First-principles data

DFT-PBEsol run on half-Heusler NiScSb, +1.5% biaxial strain in the (001) plane finished: min. optical phonon freq. at Γ (imag. as negative) = 194.3 cm-1, average κL at 300 K = 12.53 W/mK, lattice thermal conductivity perpendicular to the c axis at 300 K = 12.12 W/mK, κph ∥ c at 300 K = 13.35 W/mK, orientation-averaged phonon thermal conductivity at 300 K for isotopically pure material = 12.92 W/mK [experimental value: unstrained NiScSb (F-43m): thermal conductivity 8.1 W/(m K) (295 K, measured total)]